{"compound": "As", "system": "slab cut parallel to the (11-20) plane, about 10 Å thick", "method": "PBE", "lattice parameter along the a axis [Å]": 4.215, "cell length b [Å]": 5.682, "mean NN distance [Å]": 2.432, "z_max − z_min of the atomic positions [Å]": 7.340}
{"compound": "H4NF", "space_group": "P63mc", "system": "N-site O (O(N)), 12.5% O", "method": "r2SCAN", "lattice parameter along the a axis [Å]": 4.435, "⟨dNN⟩ (dopant site, 4-fold coordination) [Å]": 1.169, "change in cell volume per atom [%]": 1.221}
{"compound": "LiNbO3-type LiOsO3", "space_group": "R3c", "experiment": "a = 5.046, c = 13.239 Å (10 K, neutron powder diffraction)", "method": "PBEsol", "lattice parameter along the a axis [Å]": 5.045, "c-axis lattice parameter [Å]": 13.25, "volumetric mass density [g/cm³]": 8.362, "mean NN distance [Å]": 1.927, "shortest interatomic contact [Å]": 1.925}
{"compound": "Hf2Ti2AlN3", "space_group": "P63/mmc", "system": "As substituting for N (next to 6 Hf), 16.7% As", "method": "r2SCAN", "lattice parameter along the a axis [Å]": 3.155, "c-axis lattice parameter [Å]": 24.87, "⟨dNN⟩ (dopant site, 6-fold coordination) [Å]": 2.687, "change in cell volume per atom [%]": 7.385}
{"compound": "Janus PtSSe", "method": "PBE+D3(BJ)", "lattice parameter along the a axis [Å]": 3.680, "c-axis lattice parameter [Å]": 4.684, "volumetric mass density [g/cm³]": 9.255, "mean NN distance [Å]": 2.453, "mean spacing of neighbouring layers [Å]": 4.684}
{"compound": "WTiC2", "space_group": "R-3m", "system": "C-site B (B(C)), 1 in 26", "method": "r2SCAN", "lattice parameter along the a axis [Å]": 3.060, "c-axis lattice parameter [Å]": 15.12, "⟨dNN⟩ (dopant site, 6-fold coordination) [Å]": 2.190, "change in cell volume per atom [%]": 0.303}
{"compound": "Rh5Ir", "space_group": "C2/m", "method": "PBE", "lattice parameter along the a axis [Å]": 14.10, "cell length b [Å]": 2.712, "c-axis lattice parameter [Å]": 4.698, "volumetric mass density [g/cm³]": 13.86, "mean NN distance [Å]": 2.701, "angle β between the conventional lattice vectors a and c [deg]": 109.5}
{"compound": "Si2CGe", "space_group": "P3m1", "method": "PBEsol", "lattice parameter along the a axis [Å]": 3.447, "c-axis lattice parameter [Å]": 11.80, "volumetric mass density [g/cm³]": 3.853, "mean NN distance [Å]": 2.061, "shortest interatomic contact [Å]": 1.894}
{"compound": "NbZrHfS6", "space_group": "Cm", "system": "S-site P (P(S)) (next to 1 Nb and 2 Zr), 16.7% P", "method": "PBE+D3(BJ)", "lattice parameter along the a axis [Å]": 12.82, "cell length b [Å]": 3.519, "c-axis lattice parameter [Å]": 8.311, "⟨dNN⟩ (dopant site, 3-fold coordination) [Å]": 2.522, "change in cell volume per atom [%]": -0.395}
{"compound": "AlInMgO4", "space_group": "Imma", "system": "In-site Si (Si(In)), 1 in 4", "method": "r2SCAN", "lattice parameter along the a axis [Å]": 5.875, "cell length b [Å]": 6.086, "c-axis lattice parameter [Å]": 8.426, "⟨dNN⟩ (dopant site, 6-fold coordination) [Å]": 1.817, "change in cell volume per atom [%]": -3.359}
{"compound": "MoV4Ta", "space_group": "F-43m", "system": "vanadium-site Fe (Fe(V)), 1 in 16", "method": "PBEsol", "lattice parameter along the a axis [Å]": 6.967, "⟨dNN⟩ (dopant site, 6-fold coordination) [Å]": 2.423, "change in cell volume per atom [%]": -1.043}
{"compound": "InCu3O2", "space_group": "R-3m", "method": "PBE", "lattice parameter along the a axis [Å]": 5.908, "c-axis lattice parameter [Å]": 9.872, "volumetric mass density [g/cm³]": 5.634, "mean NN distance [Å]": 1.978, "shortest interatomic contact [Å]": 1.869}
{"compound": "GaInS3", "space_group": "Cc", "method": "r2SCAN", "lattice parameter along the a axis [Å]": 11.71, "cell length b [Å]": 6.748, "c-axis lattice parameter [Å]": 7.267, "volumetric mass density [g/cm³]": 3.797, "mean NN distance [Å]": 2.289, "angle β between the conventional lattice vectors a and c [deg]": 121.2}
{"compound": "Al4Cu2Ni", "space_group": "R3m", "method": "PBE", "lattice parameter along the a axis [Å]": 2.757, "c-axis lattice parameter [Å]": 45.12}
{"compound": "Cu3Au-type Ni3Mn", "system": "Mn-site Fe (Fe(Mn)), 1 in 8", "method": "PBE", "lattice parameter along the a axis [Å]": 3.566, "⟨dNN⟩ (dopant site, 12-fold coordination) [Å]": 2.505, "change in cell volume per atom [%]": -0.024}
{"compound": "AgCsO", "space_group": "I4/mmm", "experiment": "a = 10.243, c = 6.168 Å", "method": "PBEsol", "lattice parameter along the a axis [Å]": 10.13, "c-axis lattice parameter [Å]": 6.146}